{"formula": "monoclinic ordered Ge0.625Si0.375", "sg": "Cm, No. 8", "case": "biaxial ε∥ = +2%, (010) plane", "xc": "Tersoff (force field)", "V/N [A^3/atom]": 22.2}
{"formula": "tetragonal CsAgC2", "sg": "P4/mmm, No. 123", "xc": "r²SCAN+rVV10", "V/N [A^3/atom]": 29.5}
{"formula": "ScF3", "sg": "R-3c", "xc": "OFR2", "V/N [A^3/atom]": 15.1, "experimental value": "ScF3 (Pm-3m): volume = 16.15 Å³/atom (300 K, diffraction)"}
{"formula": "L12 Pt3Sn", "sg": "Pm-3m", "case": "+1% biaxial strain in the (111) plane", "xc": "DFT-r2SCAN", "V/N [A^3/atom]": 16.5, "experimental value": "unstrained Pt3Sn (Pm-3m): volume = 16.00 Å³/atom (diffraction)"}
{"formula": "orthorhombic ordered Mg0.5Zn0.5O", "sg": "Pmmn, No. 59", "case": "biaxial ε∥ = +1%, (100) plane", "xc": "rigid-ion Morse (force field)", "V/N [A^3/atom]": 9.4}
{"formula": "tetragonal MgZr2Rh", "sg": "P4mm, No. 99", "case": "at a pressure of 6 GPa", "xc": "LAK", "V/N [A^3/atom]": 19.3}
{"formula": "tetragonal WFe3Si2", "sg": "P4/mmm, No. 123", "xc": "DFT-PBEsol", "V/N [A^3/atom]": 11.0}
{"formula": "Cu2PS4", "sg": "I-42m", "case": "+1.2% biaxial strain in the (001) plane", "xc": "DFT-HSE06", "V/N [A^3/atom]": 20.2}
{"formula": "hexagonal Hf2GeN", "sg": "P63/mmc, No. 194", "xc": "r²SCAN+SOC", "V/N [A^3/atom]": 15.2}
{"formula": "BaIrRhB2", "sg": "F222", "xc": "BEEF-vdW", "V/N [A^3/atom]": 17.8}
{"formula": "Hf2PSe2", "sg": "R-3m", "xc": "HSE06+D3(BJ)", "V/N [A^3/atom]": 20.7}
{"formula": "monoclinic SnPbGe3Si3", "sg": "Pm, No. 6", "case": "biaxial ε∥ = -1.6%, (001) plane", "xc": "DFT-r2SCAN", "V/N [A^3/atom]": 24.5}
{"formula": "chalcopyrite copper gallium selenide", "case": "biaxial ε∥ = -0.5%, (100) plane", "xc": "DFT-HSE06", "V/N [A^3/atom]": 22.1, "experimental value": "unstrained CuGaSe2 (I-42d): volume = 21.76 Å³/atom (293 K, diffraction)"}
{"formula": "rhombohedral ordered Cd0.2Hg0.6Zn0.2S", "sg": "R3m, No. 160", "case": "at a pressure of 2 GPa", "xc": "r²SCAN+D3(BJ)", "V/N [A^3/atom]": 23.5}
{"formula": "Hf2SnS3Se3", "sg": "P3m1", "xc": "vdW-DF3-opt2", "V/N [A^3/atom]": 23.7}
{"formula": "monoclinic SrIrZn2", "sg": "Cm, No. 8", "xc": "MACE-MPA-0 (machine-learned potential)", "V/N [A^3/atom]": 22.9}
{"formula": "orthorhombic Hf2N2Se", "sg": "Immm, No. 71", "xc": "DFT-r2SCAN", "V/N [A^3/atom]": 17.5}
{"formula": "tetragonal Ga2AlPSb2", "sg": "I-4m2, No. 119", "xc": "OFR2", "V/N [A^3/atom]": 20.7}
{"formula": "tetragonal AgZnVO4", "sg": "I-4, No. 82", "xc": "SevenNet-0 (machine-learned potential)", "V/N [A^3/atom]": 16.1}
{"formula": "hexagonal Na3Sr3P2Sb", "sg": "P-62m, No. 189", "xc": "DFT-r2SCAN", "V/N [A^3/atom]": 27.3}
{"formula": "Li2Mg", "sg": "Cmcm", "xc": "DFT-HSE06", "V/N [A^3/atom]": 20.7}
{"formula": "cubic MgLaYAl", "sg": "F-43m, No. 216", "xc": "rev-vdW-DF2", "V/N [A^3/atom]": 27.2}
{"formula": "tetragonal ordered Ca0.25Sr0.75S", "sg": "P4/mmm, No. 123", "xc": "DFT-PBEsol", "V/N [A^3/atom]": 25.6}
{"formula": "gamma′-GaSe", "sg": "R-3m", "case": "-4.5% biaxial strain in the (0001) plane", "xc": "PET-OMat-S+D3(BJ) (machine-learned potential)", "V/N [A^3/atom]": 22.8, "experimental value": "unstrained GaSe (P63/mmc): volume = 24.24 Å³/atom (diffraction)"}
{"formula": "chalcopyrite magnesium silicon phosphide", "sg": "I-42d, No. 122", "xc": "MACE-MPA-0 (machine-learned potential)", "V/N [A^3/atom]": 21.2, "experimental value": "volume = 20.65 Å³/atom (diffraction)"}
{"formula": "Ba2HfS4", "sg": "I4/mmm", "case": "-2.25% biaxial strain in the (001) plane", "xc": "DFT (LDA)", "V/N [A^3/atom]": 25.1}
{"formula": "hexagonal HfCu2", "sg": "P6/mmm, No. 191", "xc": "DFT-HSE06", "V/N [A^3/atom]": 15.2}
{"formula": "orthorhombic TaMo5", "sg": "Cmmm, No. 65", "case": "at a pressure of 10 GPa", "xc": "PET-OMat-S (machine-learned potential)", "V/N [A^3/atom]": 15.5}
{"formula": "orthorhombic VRh2", "sg": "Cmcm, No. 63", "xc": "r²SCAN+rVV10", "V/N [A^3/atom]": 13.4}
{"formula": "orthorhombic TaCuGaAl", "sg": "Pmmm, No. 47", "xc": "DFT (LDA)", "V/N [A^3/atom]": 14.1}
{"formula": "Be2SSe", "sg": "I-42d", "case": "at 12 GPa", "xc": "SevenNet-l3i5 (machine-learned potential)", "V/N [A^3/atom]": 14.1}
{"formula": "WCu2In", "sg": "P4/mmm", "xc": "DFT (LDA)", "V/N [A^3/atom]": 14.2}